Simulation summary

rhombohedral Ba₄PtO₆ in R-3c, #167, neutral Ba self-interstitial, supercell of 44 atoms by r2SCAN+D3(BJ) → calculated largest gap near E_F 1.246 eV, calculated E_LUMO − E_HOMO 1.246 eV
monoclinic Ba₂VPO₇ in Cm, #8, neutral Ba self-interstitial, supercell of 33 atoms by DD-RSH-CAM (remark: doubtful) → calculated largest gap near E_F 5.854 eV
orthorhombic YbBr₂ in Pbca, #61, Cl substitutional on Br (4-fold site), site fraction 1/16 by HSE (remark: doubtful: two programs disagree under PBEsol) → calculated largest gap near E_F 3.152 eV, calculated E_LUMO − E_HOMO 3.152 eV
cubic Y2O3 in Ia-3 by GW (G0W0 from HSE06) → calculated largest gap near E_F 6.049 eV, calculated E_LUMO − E_HOMO 6.049 eV [experiment: band gap 5.6 eV (approximate)]
chalcopyrite CdSnP2 in I-42d, Ni substituting for Sn, 1 in 8 by HSE → calculated largest gap near E_F 0.498 eV, calculated E_LUMO − E_HOMO 0.000 eV [experiment: undoped CdSnP2 (I-42d): band gap 1.14 eV]
monoclinic Rb₂Po₃ in Cc, #9, Cs substitutional on Rb (site 2 of 2), site fraction 1/12 by sX-LDA → calculated largest gap near E_F 0.404 eV, calculated E_LUMO − E_HOMO 0.404 eV
tetragonal WO3 in P4/ncc, Rh substituting for W, 25% Rh by ωB97X (remark: doubtful: the moment doesn't fit the electron count, so bands are partly filled on this k-mesh) → calculated largest gap near E_F 0.395 eV, calculated E_LUMO − E_HOMO 0.000 eV, cell spin magnetic moment 2.111 μB, largest on-site spin moment 0.860 μB [experiment: undoped WO3 (phase not stated): band gap 2.8 eV (indirect, approximate)]
monoclinic Cd₃Zn₅S₂Te₆ in Cm, #8, neutral Cd vacancy (next to 4 Te), supercell of 32 atoms by HSE (remark: doubtful: the run may have ended in a false, metastable or unconverged electronic or spin state) → calculated largest gap near E_F 1.030 eV, calculated E_LUMO − E_HOMO 0.000 eV
rhombohedral In₂Ga₂S₃Se in R3m, #160 by r2SCAN50 → calculated largest gap near E_F 3.992 eV, calculated E_LUMO − E_HOMO 3.992 eV
chalcopyrite MgSiAs₂, Cu substitutional on Mg, site fraction 1/16 by r2SCANh → calculated largest gap near E_F 1.196 eV, cell spin magnetic moment 1 μB, largest on-site spin moment 0.218 μB [experiment: undoped MgSiAs2 (I-42d): optical gap 1.83 eV (at an unstated temperature)]
triclinic Cs₂AgNbS₄ in P-1, #2, Cd substitutional on Ag, site fraction 1/4 by DD-PBE0 → calculated largest gap near E_F 1.961 eV, cell spin magnetic moment 1 μB, largest on-site spin moment 0.682 μB
monoclinic Ge₅Si₁₁ in Cm, #8 by r2SCAN+rVV10 → calculated largest gap near E_F 0.704 eV, calculated E_LUMO − E_HOMO 0.704 eV
cubic Na₃TeF in Pm-3m, #221 by DD-RSH-CAM → calculated largest gap near E_F 4.001 eV, calculated E_LUMO − E_HOMO 4.001 eV
tetragonal LiBaOH in P4/nmm, #129, neutral H vacancy, supercell of 32 atoms by DFT-LDA → calculated largest gap near E_F 2.004 eV, calculated E_LUMO − E_HOMO 0.054 eV
rhombohedral NaIrS₂ in R-3m, #166, neutral Na-on-Ir antisite, supercell of 28 atoms by GGA-PBEsol → calculated largest gap near E_F 1.154 eV, calculated E_LUMO − E_HOMO 0.000 eV
pseudobrookite-type MgTi₂O₅, vanadium substitutional on Ti, site fraction 1/12 by HSEsol → calculated largest gap near E_F 3.274 eV, calculated E_LUMO − E_HOMO 3.274 eV, cell spin magnetic moment 1 μB, largest on-site spin moment 0.981 μB [experiment: undoped MgTi2O5 (pseudobrookite, Cmcm): band gap 3.4 eV]